Calculations on zinc-blende BP [F-43m] (-2.4% biaxial strain in the (111) plane) with GGA-PBEsol yield a volume of 11.0 Å³/atom. Measurements on unstrained BP (F-43m) find a volume of 11.77 Å³/atom (diffraction). With GGA-PBEsol, we obtain for Ag3VS3Se [No. 160] (remark: without LO-TO splitting) a highest zone-center phonon frequency of 392 cm-1. With GAM, we obtain for NaLuP2O6 [No. 146] a mean electron effective mass of 1.11 m_e. With GGA-PBEsol, we obtain for SrLu2S2H4 [No. 139] a lowest optical phonon at the zone centre (negative if imaginary) of 70.95 cm⁻¹.